DFT results

We ran HSE06 on the (110) surface of zinc-blende AlAs (space group F-43m) (8.0 Å film) and found that its calculated VBM–CBM gap is 1.90 eV. In experiments on bulk AlAs (F-43m), the band gap is 2.16 eV.
When Ga2CS (11-20) (space group R3m, No. 160) (3.5 Å film) is calculated with HSE06@PBE, the calculated VBM–CBM gap is 2.33 eV.
We ran optB88-vdW on Hf3TiAuZn (space group Cm) and found that its calculated VBM–CBM gap is 0.00 eV.
We ran PBEsol on the (001) surface of rock-salt AgCl (space group Fm-3m) (11.2 Å film) and found that its calculated VBM–CBM gap is 0.97 eV. Measurements on bulk AgCl (Fm-3m) find a band gap of 3.2 eV (298 K).
When a slab model of the (110) surface of Sn (about 10 Å thick, with Si for the outermost Sn) is calculated with PBE, the calculated VBM–CBM gap is 0.00 eV.
We ran LDA on the (111) surface of PtS2 (space group Pa-3) (10.1 Å film) (remark: doubtful: the gap is so narrow that the bands may be crossed or inverted) and found that its calculated VBM–CBM gap is 0.03 eV. In the lab, bulk PtS2 (P-3m1) shows a band gap of 0.7 eV (powder, quoted from Hulliger).
We ran LDA on TaSiAs (100) (space group P4/nmm, No. 129) (5.3 Å film) and found that its calculated VBM–CBM gap is 0.00 eV.
We ran LDA on a free-standing 2D crystal of 4H-GaSe (1 layer) and found that its calculated VBM–CBM gap is 1.91 eV. Experiment gives GaSe (P63mc) a band gap of 2.3 eV (film, 3 layers, 77 K, scanning tunnelling spectroscopy).
When marcasite FeS2 (space group Pnnm, No. 58) is calculated with PBEsol, the calculated VBM–CBM gap is 0.80 eV.
When the (110) surface of YScN2 (space group P4/mmm) (11.8 Å film) is calculated with HSE03, the calculated VBM–CBM gap is 0.86 eV.
When a sheet of WMoSe4 (space group C2/m) (2 layers) is calculated with HSE06@PBE, the calculated VBM–CBM gap is 1.68 eV. Experimentally, Mo0.5W0.5Se2 (monolayer, P63/mmc) has an optical gap of 1.63 eV (monolayer, 12 K, photoluminescence).
When TlBiSeTe (11-20) (space group R3m, No. 160) (8.7 Å film) is calculated with PBE, the calculated VBM–CBM gap is 0.89 eV.